With OFR2, we obtain for zinc-blende GaP in F-43m an atomic volume of 20 Å³/atom. Measurements on it find a volume of 20.24 Å³/atom (diffraction).
Calculations on cubic GdB6 in Pm-3m, #221 with HSEsol yield an atomic volume of 10 Å³/atom. Measurements on it find a volume of 9.93 Å³/atom (diffraction).
With vdW-DF2, we obtain for LuCo3 in R-3m an atomic volume of 15 Å³/atom.
With PBE+D3, we obtain for WOF4 in P-1 (remark: D3 may have made this false) an atomic volume of 15 Å³/atom. Experimentally, WOF4 (C2/m) has a volume of 14.86 Å³/atom (diffraction).
With HSE06, we obtain for delta-AlO(OH) in Pmn2_1, #31 an atomic volume of 7 Å³/atom. Experimentally, it has a volume of 7.05 Å³/atom (diffraction).
Calculations on rhombohedral CrF3 in R-3c, #167 with revTPSS yield an atomic volume of 12 Å³/atom.
Calculations on TiAl3-type VPt3 with LAK yield an atomic volume of 15 Å³/atom. Experiment gives it a volume of 14.58 Å³/atom (diffraction).
Calculations on tetragonal Cr5B3 in I4/mcm, #140 with vdW-DF3-opt2 yield an atomic volume of 9 Å³/atom. In experiments on it, the volume is 9.91 Å³/atom (diffraction).